Simulation summary

formula & space group & case & method & remark & result & experimental value \\
\hline
Ga$_{0.054}$B$_{0.946}$N & P6$_3$/mmc & random solid solution & r2SCAN+rVV10 & The cell didn't keep the structure that is given, since its layers have bonded to each other (one Ga-N contact between them has closed from 3.33 to 2.06 Å), so its values are those of a distorted form & mean atomic volume 9.2 Å³ per atom & - \\
ZnP$_4$ & P4$_1$2$_1$2 & - & r2SCAN with spin–orbit coupling & The undoped crystal's own electrons and holes change the coefficient by 10 μV/K or more up to 10¹⁸ per cm³ at 900 K, and the second set's often at heavier doping and lower temperature too. Those values hang on the gap, and on giving electrons and holes the same relaxation time. r2SCAN usually makes a gap too narrow. HSE06 gives these bands a gap of 1.55 eV & thermopower S (undoped, a direction, 600 K) 3 uV/K & - \\
La$_7$Co$_2$Bi$_3$ & Cmmm & - & DFT-r2SCAN & - & T$_{CW}$ 111 K & - \\
Cu$_2$CdSnTe$_4$(001) covered by Cu$_2$O(110) & - & - & r2SCAN+rVV10 with HSE06 band edges & this method missed its lab check & VBO (Cu$_2$O − Cu$_2$CdSnTe$_4$) -0.29 eV & - \\
C$_{15}$H$_{15}$F$_3$O & P2$_1$ & - & r2SCAN+rVV10 & - & ⟨q$_{Bader}$⟩(C) 0.17 e; ⟨q$_{Bader}$⟩(H) 0.04 e & - \\
EuMg(CO$_3$)$_2$ & R-3 & - & r2SCAN with spin–orbit coupling & - & magnetocrystalline anisotropy constant 0.074 MJ/m³; magnetocrystalline anisotropy energy 0.053 meV per magnetic atom & - \\
BaMg4Ag2Au & R-3m & - & DFT-r2SCAN & - & electric field gradient (EFG) V$_{zz}$ at gold nuclei 7.80 ×10²¹ V/m²; EFG asymmetry parameter η at the Au site 0.00; Au quadrupolar coupling constant C$_Q$ (absolute value) 103 MHz; Au NQR frequency ν$_{NQR}$ (highest line) 51.6 MHz & - \\
calcium ferrite-type MgAl2O4 & Pnma & N on O's site, site 4c at 0.3 0.25 0.83, in the growth that favours it most & r2SCAN with HSE06 band edges & - & defect formation enthalpy with the Fermi energy at midgap 1.29 eV & - \\
KHg$_2$O$_2$I & P6$_2$22 & - & r2SCAN+rVV10 & - & electric field gradient (EFG) V$_{zz}$ at mercury nuclei -63.4 ×10²¹ V/m²; EFG asymmetry parameter η at the Hg site 0.05; Hg quadrupolar coupling constant C$_Q$ (absolute value) 594 MHz; Hg NQR frequency ν$_{NQR}$ (highest line) 297 MHz & - \\
Ba3Bi2O8 & R-3m & holes & HSE06 with spin–orbit coupling & - & thermopower S with 1e+18 carriers/cm³ at 600 K 700 uV/K; thermopower S with 1e+19 carriers/cm³ at 600 K 502 uV/K; thermopower S with 1e+20 carriers/cm³ at 600 K 311 uV/K; thermopower S with 1e+21 carriers/cm³ at 600 K 154 uV/K & - \\
Y$_6$Pd$_2$Si & P-62m & - & DFT-r2SCAN & - & EFG asymmetry parameter η at the Pd site 0.00; EFG asymmetry parameter η at the Si site 0.00 & - \\
ordered InAs$_{0.75}$P$_{0.25}$ & Pmm2 & P-site vacancy (VP) & DFT-HSE06 & further charges may be stable & charge-state transition level (+/3+) referenced to the VBM 0.15 eV; charge-state transition level (+/3+) under the CBM 0.49 eV; charge-state transition level (−/+) referenced to the VBM 0.58 eV; charge-state transition level (−/+) under the CBM 0.05 eV & - \\
TaMnFe & Imma & - & DFT-r2SCAN & - & energy above the convex hull 30 meV/atom & - \\
V$_2$GaN MAX phase & - & - & r2SCAN with spin–orbit coupling & - & magnetocrystalline anisotropy constant 0.12 MJ/m³; magnetocrystalline anisotropy energy 0.017 meV per magnetic atom & - \\
MnAu$_2$Cl$_8$ & C2/c & - & r2SCAN+U+rVV10 & - & Au quadrupolar coupling constant C$_Q$ (absolute value) 46.9 MHz; Au NQR frequency ν$_{NQR}$ (highest line) 26.6 MHz & - \\
AuInS$_2$ & Ibam & - & r2SCAN+rVV10 & - & electric field gradient (EFG) V$_{zz}$ at gold nuclei -50.1 ×10²¹ V/m²; EFG asymmetry parameter η at the Au site 0.05; Au quadrupolar coupling constant C$_Q$ (absolute value) 663 MHz; Au NQR frequency ν$_{NQR}$ (highest line) 331 MHz & - \\
tetragonal LaOCl & P4/nmm & structure relaxed at the r²SCAN level & G0W0 and the Bethe-Salpeter equation, for the lowest exciton, which may be dark or indirect & - & computed opt. band gap 5.91 eV & - \\
LaFeNi & Imma & - & r2SCAN with spin–orbit coupling & - & μ$_{orb}$ of La (spins ∥ [023]) 0.002 Bohr magnetons; μ$_{orb}$ of Ni (spins ∥ [023]) 0.035 Bohr magnetons; μ$_{orb}$ of Fe (spins ∥ [023]) 0.050 Bohr magnetons; μ$_{orb}$ of La (spins ∥ [0 1 −0.36]) -0.007 Bohr magnetons; μ$_{orb}$ of Ni (spins ∥ [0 1 −0.36]) 0.039 Bohr magnetons; μ$_{orb}$ of Fe (spins ∥ [0 1 −0.36]) 0.051 Bohr magnetons & - \\
MgGa$_2$GeN$_4$ & I-42m & - & DFT-r2SCAN & - & largest linear electro-optic coefficient 0.07 pm/V; largest EO figure of merit n³r 0.82 pm/V; maximum n³r/ε with ε along the applied field 0.09 pm/V & - \\
C15 MgCu$_2$ & - & - & BLYP & - & orientation-averaged shear modulus G 29.7 GPa; polycrystalline Young's modulus E 79.5 GPa; orientation-averaged Poisson's ratio 0.339; C$_{11}$ 111 GPa; C$_{12}$ 68.1 GPa; C$_{13}$ 68.1 GPa & shear modulus = 36 GPa (Voigt average from measured stiffnesses), C11 = 123 GPa, C12 = 71.7 GPa \\
amorphous In–Ga–Zn–O (14.3 at.% In, 14.3 at.% Ga, 14.3 at.% Zn and 57.1 at.% O) & - & chromium substituting for indium & DFT-HSE06 & this method missed its lab check; a learned potential made the glass & site-to-site standard deviation of the vertical transition level (+3 → +2) relative to the valence band maximum 0.40 eV & - \\
LiBO$_2$ & I-42d & B interstitial ($\mathrm{B_{i}}$) & r2SCAN with HSE06 band edges & further charges may be stable & zero-phonon line (ZPL) for hole capture at q = -1 5.43 eV; d$_{FC}$ (hole capture, initial charge state -1) 1.22 eV; peak emission energy E$_{em}$ for hole capture at charge -1 (if radiative) 4.21 eV & - \\
Ag$_2$NiCoF$_7$ & Imma & - & r2SCAN+U & - & volume magnetization μ$_{0M}$ 0.16 T & - \\
PbS(111) covered by SrZn$_2$P$_2$(0001) & - & - & r2SCAN+rVV10 with HSE06 band edges & this method missed its lab check & VBO (SrZn$_2$P$_2$ − PbS) 0.01 eV; CBO (SrZn$_2$P$_2$ − PbS) 1.16 eV & - \\
YPdAu & I4mm & - & DFT-r2SCAN & - & electric field gradient (EFG) V$_{zz}$ at gold nuclei -14.9 ×10²¹ V/m²; EFG asymmetry parameter η at the Au site 0.00; Au quadrupolar coupling constant C$_Q$ (absolute value) 197 MHz; Au NQR frequency ν$_{NQR}$ (highest line) 98.4 MHz & - \\
Ru$_5$Ir & P-62m & Mössbauer hyperfine parameters of 193Ir & DFT-r2SCAN & - & Mössbauer quadrupole splitting of iridium -0.28 mm/s; electric field gradient (EFG) V$_{zz}$ at iridium nuclei -1.80 ×10²¹ V/m²; EFG asymmetry parameter η at the Ir site 0.00 & - \\
Rb$_3$Ti$_3$O(PO$_4$)$_3$(P$_2$O$_7$) & Pca2$_1$ & structure relaxed at the r²SCAN level & G0W0 from r2SCAN, plus r2SCAN's shift by spin-orbit coupling & - & computed minimum direct band gap 5.04 eV & band gap = 3.54 eV (orthorhombic, UV-Vis diffuse reflectance) \\
Nb$_9$Te$_8$ & P1 & - & DFT-r2SCAN & - & Ranganathan–Ostoja-Starzewski anisotropy index 1.6 & - \\
ZnMnSe$_2$ & P3m1 & - & DFT-r2SCAN & - & root-mean-square displacement of Zn along one axis at 298 K 0.120 Å; root-mean-square displacement of Mn along one axis at 298 K 0.124 Å; root-mean-square displacement of Se along one axis at 298 K 0.109 Å & - \\
rhombohedral BaTiO$_3$ & - & Co replacing Ba (CoBa) & r2SCAN with HSE06 band edges & this method failed its lab check on such levels & charge-state transition level (+/2+) referenced to the VBM 1.56 eV & - \\
ZnSnSb$_2$ & I-42d & antisite Sb on the Zn sublattice (SbZn) & DD-RSH-CAM & further charges may be stable & charge-state transition level (+/2+) referenced to the VBM 0.09 eV; charge-state transition level (+/2+) under the CBM 0.56 eV; charge-state transition level (0/+) referenced to the VBM 0.65 eV; charge-state transition level (0/+) under the CBM 0.00 eV & - \\
Ba$_3$FeSn$_2$O$_9$ & P-3m1 & - & DFT-r2SCAN & - & spin wave stiffness D 206 meV Å²; exchange stiffness constant A$_{ex}$ 1.6 pJ/m & - \\